Task: estimate the DFT (PBE) result for the (11-20) surface of 4H-ZnS (7.7 Å thick film).
Answer: electron affinity 3.6 eV
When ZnS (phase not stated) is measured, the electron affinity is 3.82 eV (300 K).

Task: estimate the HSEsol result for Al2PAs in P-4m2.
Answer: computed band gap 1.9 eV

Q: What does DFT (PBE) give for a neutral Si vacancy (next to 2 Ge and 2 Si) in SiGe in Cm (36-atom cell)?
A: The mean outward shift of the defect site's first shell of neighbours is -0.160 Å and the largest shift of a host atom is 0.314 Å.

Q: What does DFT (PBEsol) give for SnZrHf2Pb4O12 in Amm2 (remark: doubtful: the cell and its end members may not have kept one structure)?
A: The energy of mixing from Pb2HfZrO6 and Pb2HfSnO6 in the Pmm2 structure is -7.188 meV/atom.

Q: What does DFT (PBEsol) give for the (110) surface of Al4Co3Ru in P4/mmm (10.1 Å thick film)?
A: The work function is 4.9 eV.

Q: What does AM05 give for the (110) surface of chalcopyrite CuInSe2 in I-42d (8.3 Å film) (remark: doubtful: it includes the strain energy of another functional's geometry)?
A: The surface energy is 0.4 J/m².

Q: What does DFT (PBEsol) give for PdPtSi2 in Pmn2_1?
A: The density of states within about 0.4 eV of the Fermi level is 0.267 states/eV per atom.

Q: What does DFT (PBEsol) give for antifluorite Li2Se in Fm-3m?
A: The volume is 18 Å³ per atom.
In experiments on Li2Se (Fm-3m), the volume is 18.05 Å³/atom (diffraction).